We ran DFT-r2SCAN on AlGa2CuSr in I-4m2 and found that its unit cell dimension a is 4.247 angstrom and its unit-cell parameter c is 10.93 angstrom.
When LiRbGeF6(11-20) in P312 (slab thickness = 5.2 Å) is calculated with DFT-r2SCAN, the E_vac − E_CBM is 2.22 eV.
When a neutral lead-on-selenium antisite (next to 6 Pb) in SnPb4S3Se2 in Imm2 (supercell size: 30 atoms) is calculated with DFT-r2SCAN, the average outward movement of the atoms coordinating the defect site is 0.054 angstrom and the max. displacement of host atoms is 0.140 angstrom.
We ran DFT-PBEsol on substitutional gold on the magnesium site (next to 4 Ag and 2 Mg) in Ag2Mg3Sr2 in C2/m (1-in-12 replacement) and found that its near-Fermi-level density of states (DOS, window half-width ≈ 0.4 eV) is 0.532 states/eV per atom.
We ran HISS on AuAgK2SeS in Cm and found that its V/N is 26.8 Å^3/atom.
When NiFeHf6(100) in I4/mmm (slab thickness = 11.2 Å) is calculated with DFT-HSE06, the E_vac − EF is 3.84 eV.
We ran DFT-HSE06 on substitutional gallium on the boron site (10-fold site) in Mo5B3 in Fmmm (1-in-12 replacement) and found that its near-Fermi-level density of states (DOS, window half-width ≈ 0.4 eV) is 0.420 states/eV per atom.
When Pd4Se in P-42_1c is calculated with DFT-r2SCAN, the unit cell dimension a is 5.275 angstrom, the unit-cell parameter c is 5.701 angstrom, the crystal density is 10.56 g/cm^3, the nearest-neighbor distance averaged over all atoms is 2.471 angstrom and the average distance d_avg from Se to the 8 nearest atoms is 2.492 angstrom. Measurements on it find a = 5.234, c = 5.647 Å (tetragonal) and a density of 10.74 g/cm³ (pycnometry).
We ran DFT-HSE06 on a neutral vacant gallium site in AlGa2Hf2 in P4/mbm (40 atoms per supercell, pure elements as reference) (remark: doubtful: it includes the strain energy of another functional's geometry) and found that its ΔEf is 2.06 eV.
We ran DFT (LDA) on substitutional indium on the aluminum site (site 1 of 3) in Al5Ru6Ti in C2/m (1-in-15 replacement) (remark: doubtful: it includes the strain energy of another functional's geometry) and found that its ΔE_sub is 1.86 eV.
When SrMgPd in Pnma is calculated with PET-MAD-S 1.6 (machine-learned potential), the G_Hill is 21.02 GPa, the Hill Young's modulus EH is 54.21 GPa, the νH is 0.290, the aggregate compressional wave velocity VP is 3.831 km s⁻¹, the vt (polycrystal) is 2.085 km s⁻¹ and the ΘD (elastic) is 236.8 K.
When neutral interstitial chlorine in WFeO4Cl in P4/nmm (supercell size: 28 atoms) is calculated with r²SCAN+rVV10 (remark: not the ground state), the max. displacement of host atoms is 0.815 angstrom.
We ran DFT-HSE06 on WNiO4 in P2_1/c and found that its largest atomic spin magnetic moment is 1.720 Bohr magnetons. In the lab, WNiO4 (P2/c) shows an ordered moment of 2.25 μB (single crystal, for Ni, single-crystal neutron diffraction).
When a neutral In vacancy in Nb2Ru3In in P4/mmm (24-atom cell) is calculated with DFT-r2SCAN, the average outward movement of the atoms coordinating the defect site is -0.004 angstrom and the max. displacement of host atoms is 0.088 angstrom.
We ran HSEsol on Ga3NP2(010) in Imm2 (slab thickness = 16.4 Å) and found that its E_vac − E_CBM is 4.64 eV.
We ran HISS on Pt3LaSb in I4mm and found that its near-Fermi-level density of states (DOS, window half-width ≈ 0.4 eV) is 0.396 states/eV per atom.
When a nanosheet of VOF3 is calculated with HISS, the E_vac − E_CBM is 5.48 eV.
When a sheet of Zr3TiS8 is calculated with DFT-PBEsol, the E_vac − E_CBM is 5.65 eV.
When IrLa6Te2 in P-62m is calculated with DFT-r2SCAN, the near-Fermi-level density of states (DOS, window half-width ≈ 0.4 eV) is 0.971 states/eV per atom, the G_Hill is 26.27 GPa, the Hill Young's modulus EH is 67.41 GPa, the elastic constant C11 is 82.53 GPa, the elastic constant C12 is 41.60 GPa and the elastic constant C13 is 32.49 GPa.
We ran PET-MAD-S 1.6 (machine-learned potential) on BaKSb(110) in F-43m (slab thickness = 11.5 Å) and found that its surface formation energy is 0.39 J/m².
When substitutional lead on the germanium site in Hf2Ge in I4/mcm (1-in-8 replacement) is calculated with vdW-DF3-opt1, the near-Fermi-level density of states (DOS, window half-width ≈ 0.4 eV) is 0.465 states/eV per atom.
We ran DFT-r2SCAN on Zn9CaSr2(100) in C2/m (slab thickness = 9.0 Å) (remark: doubtful) and found that its near-Fermi-level density of states (DOS, window half-width ≈ 0.2 eV) is 0.508 states/eV per atom.
When neutral interstitial antimony in AuPt12Sb3 in P4/mmm (32 atoms per supercell, pure elements as reference) is calculated with DFT-r2SCAN (remark: doubtful: the cell's symmetry or starting geometry may have kept it from a lower structure), the ΔEf is 6.81 eV.
We ran DFT-PBEsol on Cl substituting for C (site 1 of 4) in Ta7NbC8 in R-3m (4.17% Cl) and found that its near-Fermi-level density of states (DOS, window half-width ≈ 0.4 eV) is 0.320 states/eV per atom.